Simulation summary

When GeSi9C4 (Cm) is calculated with r2SCAN meta-GGA, the lattice parameter a is 15.03 angstrom, the b is 3.394 angstrom, the cell parameter along the c axis is 8.458 angstrom, the density is 3.120 g/cc, the avg. NN distance rNN is 1.960 angstrom and the lattice angle β of the conventional cell is 112.9 °.
When monoclinic MgZn₂O₃ (Cm) ((100) biaxial strain, ε = +2.4%) is calculated with r2SCAN meta-GGA, the lattice parameter a is 11.52 angstrom, the b is 3.335 angstrom, the cell parameter along the c axis is 7.826 angstrom, the density is 4.648 g/cc, the avg. NN distance rNN is 1.983 angstrom and the minimum first-shell coordination distance d_min of Zn is 1.981 angstrom.
We ran GFN1-xTB (tight binding) on hexagonal W₃AgS₃ (P6₃/m) and found that its bulk modulus B is 104 GPa.
When monoclinic SiO₂ (C2/c) is calculated with DFT (PBE), the lattice parameter a is 8.950 angstrom, the b is 5.001 angstrom, the cell parameter along the c axis is 8.982 angstrom, the density is 2.142 g/cc, the avg. NN distance rNN is 1.631 angstrom and the lattice angle β of the conventional cell is 112.0 °. In experiments on SiO2 (hexagonal quartz-like), the density is 2.65 g/cm³.
We ran revPBE on cubic BAs (Fm-3m) (remark: doubtful: it includes the strain energy of another functional's geometry) and found that its ΔEf is 0.88 eV per atom.
When Al2GeO4F2 (Pnma) is calculated with DFT (PBEsol), the ΔEf is -2.83 eV per atom.
When trigonal Cu₂InScO₄ (P-3m1) is calculated with r2SCAN meta-GGA, the ΔEf is -1.96 eV per atom.
When monoclinic Sr₂Pd₂In (C2/c) ((100) biaxial strain, ε = +3%) is calculated with SevenNet-0 (machine-learned potential), the strain energy per atom is 6.982 meV/atom and the average in-plane normal stress (+ tensile, − compressive) is 1.469 GPa.
When an isolated sheet of RuCoCl₆ is calculated with DFT (PBEsol), the N(E) within ~0.2 eV of EF is 0.808 states/eV per atom, the spin polarization around the Fermi energy is -92.59 % and the maximum site-projected spin moment is 0.591 μB.
When orthorhombic CdZnSeTe (Pmm2) is calculated with PET-MAD-S 1.6 (machine-learned potential) (remark: without LO-TO splitting), the highest optical phonon frequency at Γ is 183 cm^-1.
We ran HSE06 hybrid DFT on tetragonal Sr₂ZrSnO₆ (P4/m) and found that its calculated minimum direct band gap is 5.678 eV.
When tetragonal ZnSn₃O₄ (I4mm) (uniaxially strained by -2% along [001]) is calculated with PBE+U+D3(BJ)-ATM, the volume is 16.9 Å^3/atom.
We ran DFT (PBE) on hexagonal LuMn₅ (P6/mmm) (in the LuNi₅ lattice) and found that its N(E) within ~0.2 eV of EF is 1.717 states/eV per atom and its maximum site-projected spin moment is 0.787 μB.
When trigonal InGaP₂ (P3m1) is calculated with PW91, the volume is 23.7 Å^3/atom.
We ran HSE06 hybrid DFT on monoclinic In₃Al₅N₈ (Pm) (in the Ga₃Al₅N₈ lattice) and found that its calculated minimum direct band gap is 3.467 eV.
We ran DFT (PBE) on Cs2Pb2Cl3I3 (P-4m2) (remark: without LO-TO splitting) and found that its highest optical phonon frequency at Γ is 193 cm^-1.
We ran DFT (PBEsol) on tetragonal SnCdS₂ (P4/mmm) and found that its ΔEf is -0.49 eV per atom.
We ran PBE+D3(BJ) on monoclinic InGa₅Se₄S₂ (Cm) ((100) biaxial strain, ε = +2.4%) and found that its mh* (harmonic average over directions) is 0.231 m0, its strain energy per atom is 4.065 meV/atom and its average in-plane normal stress (+ tensile, − compressive) is 1.056 GPa.
We ran MACE-MPA-0 (machine-learned potential) on tetragonal SrBaH₄ (P4/mmm) and found that its bulk modulus B is 32 GPa.
When cubic La₂FeAlO₆ (Fm-3m) (at 7.5 gigapascals) is calculated with SevenNet-0 (machine-learned potential), the volume is 11.2 Å^3/atom.
When an isolated sheet of TlBr (strained +0.8% along both in-plane axes) is calculated with DFT (PBE), the E_vac − E_CBM is 2.46 eV.
When SnGe (I-4m2) (+1% biaxial strain in the (110) plane) is calculated with DFT (PBE), the volume is 24.1 Å^3/atom.
We ran DFT (PBEsol) on orthorhombic HfGe₂SiO₈ (Pmmm) and found that its volume is 9.9 Å^3/atom.
We ran PET-OMAD-S (machine-learned potential) on orthorhombic W₃Mo₂ (Fmmm) ((100) biaxial strain, ε = -2.4%) and found that its volume is 15.2 Å^3/atom.
We ran PET-MAD-S 1.6 (machine-learned potential) on B19 TiPd (uniaxially strained by +1.5% along [010]) and found that its volume is 15.5 Å^3/atom. In the lab, unstrained TiPd (Pm-3m) shows a volume of 16.08 Å³/atom (diffraction).
We ran PET-OMat-S (machine-learned potential) on orthorhombic SnGe₃S₄ (Cmmm) and found that its ΔEf is -0.25 eV per atom.
When trigonal In₂AlBi₃ (P3m1) is calculated with PET-MAD-S 1.6 (machine-learned potential), the C44 is 17.79 GPa.
We ran DFT-LDA on BaSrZrSnO6 (F-43m) (+2% biaxial strain in the (001) plane) and found that its strain energy per atom is 11.52 meV/atom and its average in-plane normal stress (+ tensile, − compressive) is 6.706 GPa.
When rhombohedral CdMnSeTe (R3m) (uniaxially strained by +2% along [0001]) is calculated with DFT-LDA (remark: not the ground state), the volume is 28.5 Å^3/atom.
When monoclinic MnFe₂CoNi₈ (C2/m) (uniaxially strained by +1% along [100]) is calculated with SevenNet-0 (machine-learned potential), the volume is 11.2 Å^3/atom.
When cubic Laves phase MgCu₂ is calculated with SevenNet-0 (machine-learned potential), the ΔEf is -0.15 eV per atom. As measured, it has a formation enthalpy of -34.79 kJ/mol (powder, solution calorimetry in liquid aluminium).
When tetragonal Li₂BiSbO₆ (P4/m) is calculated with DFT (PBE), the ΔEf is -1.27 eV per atom.